We ran r2SCAN on tetragonal HgTi (space group P4/nmm) and found that its calculated band gap is 0.0 eV.

When cubic TiK₃NaS₄ (space group P4̄3m) is calculated with PBEsol, the calculated band gap is 1.8 eV.

We ran HSE06 on tetragonal VTiN (space group P4/mmm) and found that its calculated band gap is 0.0 eV.

We ran PBEsol on BaYAgSe3 (space group Cmcm) (on the lattice of BaYAgTe3) and found that its calculated band gap is 1.4 eV.

When tetragonal Ga₂AgZr (space group P4/mmm) (at 6 GPa) is calculated with r2SCAN+SOC, the calculated band gap is 0.0 eV.

We ran r2SCAN on monoclinic Rb₂H₂Te (space group C2/c) (+0.8% biaxial strain in the (100) plane) and found that its calculated band gap is 3.5 eV.

We ran HSE06 on orthorhombic tantalum pentoxide (Ta₂O₅) (space group Cmmm) and found that its calculated band gap is 3.6 eV. When Ta2O5 (Amm2) is measured, the band gap is 4.0 eV (powder, diffuse reflectance).

When rhombohedral Zn₄Cd₃O₇ (space group R3m) is calculated with HSE06, the calculated band gap is 1.3 eV.

We ran PBEsol on orthorhombic LiNaK₂SSe (space group Pmm2) (-0.5% biaxial strain in the (100) plane) and found that its calculated band gap is 2.5 eV.

We ran LDA on hexagonal BeKAs (space group P6̄m2) (on the lattice of KBeP) and found that its calculated band gap is 0.7 eV.

We ran HSE06 on tetragonal SnTiO₄ (space group I4₁/amd) and found that its calculated band gap is 4.6 eV.

We ran DD-RSH-CAM on chalcopyrite cadmium tin phosphide (+6.75% shear strain between [001] and [100]) and found that its calculated band gap is 0.8 eV. In the lab, unstrained CdSnP2 (I-42d) shows a band gap of 1.16 eV (300 K, reflectance spectra).

We ran HSE12s on trigonal Au₂LaSrP₂ (space group P3̄m1) (-1.2% uniaxial strain along [11-20]) and found that its calculated band gap is 0.0 eV.

We ran r2SCAN+rVV10 on Ti4AuAsN2 (space group P-6m2) and found that its calculated band gap is 0.0 eV.

We ran rSCAN on L12 CdPt₃ and found that its calculated band gap is 0.0 eV.

We ran LDA on RbNaCdO2 (space group C2/m) and found that its calculated band gap is 1.1 eV.

We ran r2SCAN+rVV10 on orthorhombic PbSn₃CaS₅ (space group Imm2) and found that its calculated band gap is 0.2 eV.

When monoclinic B₄N₂AsP (space group Pm) (at 3 GPa) is calculated with HSE06 (remark: doubtful), the calculated band gap is 0.5 eV.

We ran PBEsol on rhombohedral ZnPd₃ (space group R3̄m) and found that its calculated band gap is 0.0 eV.

When tetragonal CdSb₂ (space group I4₁22) is calculated with HSE06, the calculated band gap is 0.4 eV.

We ran HSE03 on tetragonal Cu₄MgP₂ (space group P4₂/mnm) (-2.4% biaxial strain in the (001) plane, other dimensions held) and found that its calculated band gap is 0.0 eV.

When trigonal Zn₄STe₃ (space group P3m1) is calculated with HSE06, the calculated band gap is 1.4 eV.

We ran revTPSS on ZnHg3S4 (space group I-42m) (remark: doubtful: the gap is so narrow that the bands may be crossed or inverted) and found that its calculated band gap is 0.1 eV.

When hexagonal boron nitride is calculated with MN15, the calculated band gap is 7.0 eV. As measured, it has a band gap of 5.9 eV (hexagonal).